## MoFeNi2P2 (space group No. 38)
SevenNet-0 (machine-learned potential) results
volume per atom: 11.8 Å³/atom

## ordered MgSe0.25Te0.75 (space group No. 156)
PBE results
average electron effective mass: 0.21 m_0

## Ta2MoOs (space group Fm-3m)
PBE results
bulk elastic modulus: 266 GPa

## ordered Mg0.25Cd0.25Zn0.5O (space group No. 156)
PBE results
volume per atom: 13.4 Å³/atom

## TiNbGe2Si2 (space group C2)
r2SCAN results
remark: doubtful: it includes the strain energy of another functional's geometry
E_f: -0.41 eV/atom

## Ti2NP (space group No. 166)
r2SCAN+rVV10 results
DOS within ~0.2 eV of E_F: 0.375 states/eV per atom
⟨v_F⟩: 2.885 10⁵ m/s

## CuFeSeTe (space group No. 25), (001)-plane biaxial strain: -0.8%
rev-vdW-DF2 results
a: 3.852 Å
lattice parameter b: 3.853 Å
lattice parameter c: 5.749 Å
mass per unit volume: 6.343 g/cm³
mean nearest-neighbour distance: 2.458 Å
min. Se–1NN distance: 2.415 Å

## Al6N5P (space group No. 156)
PBEsol results
volume per atom: 11.7 Å³/atom

## YPtBi (space group F-43m), +0.8% uniaxial strain along [001]
PW91 results
strain-induced change in total energy: 0.496 meV atom⁻¹
applied uniaxial stress (σ > 0 for tension): 0.803 GPa

## La2LuAlO6 (space group No. 148)
r2SCAN+rVV10 results
calculated minimum direct band gap: 4.993 eV

## Ba2ZrTiO6 (space group P4/mmm), -1% biaxial strain in the (110) plane
PET-MAD-S 1.6 (machine-learned potential) results
strain-induced change in total energy: 3.040 meV atom⁻¹
average of the two in-plane principal stresses (tension taken as positive): -3.609 GPa

## alpha-NiS (space group P63/mmc)
LDA results
volume per atom: 12.4 Å³/atom
experiment: volume = 13.71 Å³/atom (300 K, diffraction)

## Al3NP2 (space group P3m1)
PBE results
softest optical mode frequency at q = 0 (negative if unstable): 93.04 1/cm

## TiPtSSe3 (space group No. 156)
optB88-vdW results
remark: doubtful: it includes the strain energy of another functional's geometry
E_f: -0.84 eV/atom

## CuCd (space group Pm-3m), +1.5% biaxial strain in the (001) plane, other dimensions held
PET-OMat-S (machine-learned potential) results
strain-induced change in total energy: 3.859 meV atom⁻¹
average of the two in-plane principal stresses (tension taken as positive): 2.441 GPa

## CaZnO2 (space group No. 65)
PBEsol results
static dielectric constant ε_0: 8.1